formula & space group & case & method & remark & volume [A^3/atom] & experimental value \\
\hline
AgTe3 & #229 & under uniaxial strain of +0.75% in the [111] direction & MACE-MPA-0 (machine-learned potential) & - & 29.0 & unstrained AgTe3 (R3m): volume 28.44 Å³/atom (diffraction) \\
ordered NiSi0.75Ge0.25 & #6 & ε_biax = -2.25% in the (010) plane & GFN1-xTB (tight binding) & doubtful: it relaxed to a cell whose proportions differ from the given one's by over 8% & 13.6 & - \\
ordered MgS0.5Se0.5 & #115 & - & DFT (PBE) & - & 24.9 & - \\
Hf2CN & #166 & under uniaxial strain of +1.5% in the [0001] direction & SevenNet-l3i5 (machine-learned potential) & - & 12.2 & - \\
Rh4CoAl3 & #156 & - & PET-OMat-S (machine-learned potential) & - & 13.8 & - \\
NaLiTa2O6 & #146 & ε_biax = -2% in the (10-10) plane & DFT (PBE) & - & 11.4 & - \\
CoPt2Si6 & #139 & - & AM05 & - & 14.6 & - \\
cubic BTO & - & - & revPBE & - & 13.3 & volume 12.86 Å³/atom (diffraction) \\
TiMoN2 & #123 & - & DFT (PBEsol) & - & 9.6 & - \\
ilmenite-type magnesium metastannate & - & pressure: 2.5 GPa & DFT (PBEsol) & - & 11.2 & - \\
tungsten disulfide & #194 & ε_biax = +1.6% in the (0001) plane & GFN1-xTB (tight binding) & - & 17.5 & unstrained WS2 (P63/mmc): volume 17.68 Å³/atom (diffraction) \\
SnGeSi2O8 & #5 & ε_biax = +3% in the (001) plane & DFT (PBE) & - & 17.1 & - \\
MgPbO3 & #62 & pressure: 5 GPa & DFT (PBEsol) & - & 11.8 & - \\
BaCaTi2O6 & #38 & - & DFT (PBE) & - & 13.4 & - \\
MnSnTa2O8 & #12 & ε_biax = +1.6% in the (100) plane & PET-OMat-S (machine-learned potential) & - & 15.4 & - \\
Ni3AgCu2Ge2 & #25 & - & PET-OMat-S (machine-learned potential) & - & 12.9 & - \\
Ga3AlO6 & Cm & - & DFT (PBE) & - & 10.6 & - \\
rutile-type zirconium dioxide & - & - & SevenNet-l3i5 (machine-learned potential) & - & 13.3 & ZrO2 (P21/c): volume 11.70 Å³/atom (diffraction) \\
4H-silicon carbide & - & pressure: 15 GPa & DFT (PBE) & - & 9.9 & SiC (R3m) at ambient pressure: volume 10.34 Å³/atom (diffraction) \\
W2MoSi6 & #12 & ε_biax = +1.5% in the (001) plane & PET-MAD-S 1.6 (machine-learned potential) & - & 13.6 & - \\
body-centered cubic gold & - & - & DFT (PBE) & - & 18.2 & Au (Fm-3m): volume 16.96 Å³/atom (diffraction) \\
SnSi2C3 & #8 & - & PET-OMat-S (machine-learned potential) & - & 12.4 & - \\
Cu2ZnSnS3Se & #1 & under uniaxial strain of +2.4% in the [010] direction & PET-MAD-S 1.6 (machine-learned potential) & - & 20.7 & - \\
Ca2ZnO3 & #71 & ε_biax = +2.4% in the (001) plane & DFT (PBEsol) & - & 12.8 & - \\